Simulation summary

crystal, symmetry, method, remark, volume [Å³/atom], experimental value
Ti, "Cmcm, orthorhombic", DFT-PBEsol, -, 17, Ti (P63/mmc): volume = 17.66 Å³/atom (diffraction)
Ir2Se3 (iridium selenide), "Pbcn, orthorhombic", MACE-MPA-0 (machine-learned potential), -, 19, -
α-quartz GeO2, -, SevenNet-0 (machine-learned potential), -, 14, volume = 13.53 Å³/atom (diffraction)
Sc4Ga3AlN8, Cm, PET-MAD-S 1.6+D3(BJ) (machine-learned potential), -, 10, -
Mg4SnSiO8, F-43m, DFT (LDA), -, 10, -
In2Te3 (indium telluride), "R-3m, rhombohedral", PBE+D3(BJ), -, 30, In2Te3 (F-43m): volume = 35.18 Å³/atom (diffraction)
CdHgZnTe3 (cadmium mercury zinc telluride), "C2, monoclinic", MACE-MPA-0 (machine-learned potential), -, 34, -
Al2PAs, "Pmn21, orthorhombic", DFT (LDA), -, 21, -
Ga4PAs2Sb, Pmm2, DFT (LDA), -, 23, -
cubic ZnS, -, AM05, -, 19, volume = 20.51 Å³/atom (diffraction)
In2Al4P2As3Sb, "Cm, monoclinic", PET-MAD-S 1.6 (machine-learned potential), -, 25, -
WMoS4 (tungsten molybdenum sulfide), "P-6m2, hexagonal", GFN1-xTB (tight binding), doubtful: it relaxed to a cell whose proportions differ from the given one's by over 8%, 17, -
CoNiB2 (cobalt nickel boride), "Amm2, orthorhombic", DFT-PBEsol, -, 8, -
Si3Ge3N8, "P-6, hexagonal", DFT-PBEsol, -, 11, -
phenacite-type Ge3N4, -, PET-MAD-S 1.6+D3(BJ) (machine-learned potential), -, 12, -
Ti4CN3, "C2/m, monoclinic", SevenNet-0 (machine-learned potential), -, 10, -
ScIn2GaO6 (scandium indium gallium oxide), "R3, rhombohedral", DFT-PBEsol, -, 12, -
Tl4Ga4SeSTe6, Amm2, DFT-PBE, -, 31, -
NaS2 (sodium sulfide), "I-42d, tetragonal", DFT-PBE, -, 23, volume = 22.62 Å³/atom (diffraction)
W3Mo4, C2/m, MACE-MPA-0 (machine-learned potential), -, 16, -
SnSi (tin silicide), "P63mc, hexagonal", DFT-PBE, -, 28, -
In2TeS, Pmn21, SevenNet-0 (machine-learned potential), -, 29, -
Ge3Sn2Si3, "Cm, monoclinic", DFT-PBE, -, 26, -
NiO8ICl, "R3, rhombohedral", r2SCAN+rVV10, -, 14, -